DFT results

| Compound | Space group | Case | Functional | Remark | Result | experimental value |
|---|---|---|---|---|---|---|
| InGaAsBi | Pmm2, #25 | - | GGA-PBEsol | - | lowest zone-centre optic mode frequency (negative when imaginary) 29.11 cm-1 | - |
| GaAsP2 | - | nanosheet | WC | doubtful | conduction band minimum below the vacuum level 5.28 eV | - |
| Cd3SeTe2 | C2, #5 | +1.5% equibiaxial strain in (001) | GGA-PBEsol | - | N(E) within ~0.2 eV of EF 0.022 states/eV per atom; elastic strain energy 2.221 meV/atom; mean in-plane stress σ∥ (positive = tensile) 0.818 GPa | - |
| chalcopyrite CdGeAs2 | - | - | PET-OMat-S (machine-learned potential) | without LO-TO splitting | highest optical phonon frequency at Γ 246 cm-1 | highest zone-centre phonon = 274 cm⁻¹ (at room temperature, by Raman scattering, on a slice of an ingot) |
| ScGaO3 | C2/m, #12 | -1.2% equibiaxial strain in (010) | PET-OMat-S (machine-learned potential) | - | atomic volume 12.0 Å³/atom | - |
| BaSi | Cmcm, #63 | - | PW91 | - | atomic volume 31.6 Å³/atom | volume = 30.97 Å³/atom (diffraction) |
| CuAl | Pm-3m | - | PET-MAD-S 1.6 (machine-learned potential) | without LO-TO splitting | highest optical phonon frequency at Γ 259 cm-1 | - |
| CrCoBr4 | Cmmm | at 6 GPa | GGA-PBEsol | - | cell parameter a 8.053 Å; lattice parameter b 8.214 Å; c-axis length 3.697 Å; mass density 5.847 g/cc; average distance from each atom to its closest neighbor 2.437 Å; d_min(Co–first shell) 2.444 Å | - |
| Cs2LiBiBr6 | Fm-3m | +1% uniaxial strain along [111] | PBE0@PBE | - | calculated Eg (direct) 4.821 eV | - |
| NbTaC2 | P4/mmm, #123 | - | GGA-PBEsol | - | N(E) within ~0.2 eV of EF 0.344 states/eV per atom; Fermi-surface average of vF 8.515 10⁵ m/s | - |
| α-CdSO4 | Pmn21 | +3% biaxial strain in the (001) plane | AM05 | without LO-TO splitting | highest optical phonon frequency at Γ 1078 cm-1 | - |
| ZrAlB4 | Pmmm, #47 | +2% equibiaxial strain in (001) | GGA-PBE | - | cell parameter a 3.174 Å; lattice parameter b 3.492 Å; c-axis length 5.278 Å; mass density 4.582 g/cc; average distance from each atom to its closest neighbor 2.000 Å; d_min(Zr–first shell) 2.494 Å | - |
| Al2GaBNAs3 | Amm2, #38 | - | SevenNet-0 (machine-learned potential) | - | VRH shear modulus G 30.63 GPa; isotropic Young's modulus in the Voigt–Reuss–Hill (VRH) scheme 81.01 GPa | - |
| rock-salt TiN | Fm-3m | +1.6% uniaxial strain along [001] | r²SCAN | - | N(E) within ~0.2 eV of EF 0.404 states/eV per atom; Fermi-surface average of vF 7.332 10⁵ m/s | - |
| In4P2AsSb | Pm, #6 | ε_[001] = +0.75%, uniaxial | r²SCAN | - | maximum first-shell As–neighbour separation r_max 2.707 Å; average lateral strain -0.205 % | - |
| RuCr2MoN4 | Pmm2 | - | GGA-PBEsol | - | mass density 8.317 g/cc; average distance from each atom to its closest neighbor 2.003 Å; cell parameter a 2.767 Å; lattice parameter b 5.359 Å; c-axis length 4.807 Å; Ru-site bond length averaged over the 6 nearest neighbours 2.198 Å | - |
| CoAuSn2 | P-3m1, #164 | same cell size and shape as CoCuSn2 | GGA-PBE | - | N(E) within ~0.2 eV of EF 0.476 states/eV per atom; Fermi-surface average of vF 7.007 10⁵ m/s | - |
| CaF2-type NiSi2 | - | ε_[001] = +2.4%, uniaxial | GFN1-xTB (tight binding) | - | elastic strain energy -0.733 meV/atom; uniaxial stress σ (positive in tension) -0.411 GPa | - |
| Hf2TiO6 | Immm, #71 | - | mBJ | doubtful | directional harmonic mean hole mass ⟨1/mh*⟩⁻¹ 0.750 m_e | - |
| CdZnTe2 | R3m | - | bond-order (force field) | - | bulk modulus 45 GPa | - |
| Co3PtSi4 | R3, #146 | - | LDA | - | N(E) within ~0.2 eV of EF 0.436 states/eV per atom | - |
| HfTa2NbC4 | I4/mmm, #139 | - | PET-MAD-S 1.6 (machine-learned potential) | without LO-TO splitting | highest optical phonon frequency at Γ 654 cm-1 | - |
| Ag2AuNbO4 | P-6m2 | - | GGA-PBEsol | - | formation energy -0.92 eV per atom | - |
| Ge3Si3N8 | R3 | +1.6% biaxial strain in the (0001) plane, other dimensions held | LDA | doubtful | elastic strain energy 8.771 meV/atom | - |